Computed values

| crystal | symmetry | case | functional | remark | top optical phonon [cm-1] | observed |
|---|---|---|---|---|---|---|
| cubic CdPtInPb | F-43m, cubic | - | PET-OMat-S (machine-learned potential) | without LO-TO splitting | 98 | - |
| YGaO3 | R-3c | - | SevenNet-l3i5 (machine-learned potential) | without LO-TO splitting | 680 | - |
| trigonal TaNbCN | P3m1, trigonal | -2.4% biaxial strain in the (10-10) plane | PET-MAD-S 1.6 (machine-learned potential) | without LO-TO splitting | 710 | - |
| tetragonal ordered GeSe0.5Te0.5 | P4/mmm, tetragonal | at 0.5 GPa | DFT-PBEsol | without LO-TO splitting | 107 | - |
| trigonal ordered HgS0.25Se0.75 | P3m1, trigonal | - | DFT-PBEsol | without LO-TO splitting | 247 | - |
| wurtzite CdS | - | +3% biaxial strain in the (0001) plane | Stillinger-Weber (force field) | without LO-TO splitting | 368 | CdS (F-43m): highest zone-centre phonon = 246 cm⁻¹ (film, 4.1 nm, 100 K, in situ resonant Raman) |
| wurtzite InN | P63mc | +1% biaxial strain in the (10-10) plane | DFT-PBEsol | without LO-TO splitting | 552 | InN (F-43m): highest zone-centre phonon = 457 cm⁻¹ (film, Raman scattering) |
| wurtzite GaAs | - | -0.75% uniaxial strain along [11-20] | DFT-r2SCAN | without LO-TO splitting | 273 | GaAs (P63mc): highest zone-centre phonon = 267 cm⁻¹ (nanostructure, Raman scattering at room temperature) |
| tetragonal HfNbC2 | P4/mmm, tetragonal | - | PET-OMat-S (machine-learned potential) | without LO-TO splitting | 599 | - |
| rhombohedral HfTi6C7 | R-3m, rhombohedral | - | PET-OMat-S (machine-learned potential) | without LO-TO splitting | 705 | - |
| monoclinic AlCl3 | C2/m, monoclinic | +0.5% uniaxial strain along [010] | PBE+D3(BJ) | without LO-TO splitting | 440 | - |
| orthorhombic ordered Ge0.25Si0.75 | Pmc21, orthorhombic | +4.5% shear strain between [001] and [100] | GFN1-xTB (tight binding) | without LO-TO splitting | 437 | Ge0.25Si0.75 (diamond-type random alloy, Fd-3m): highest zone-centre phonon = 502 cm⁻¹ (film, 300 K, Raman scattering) |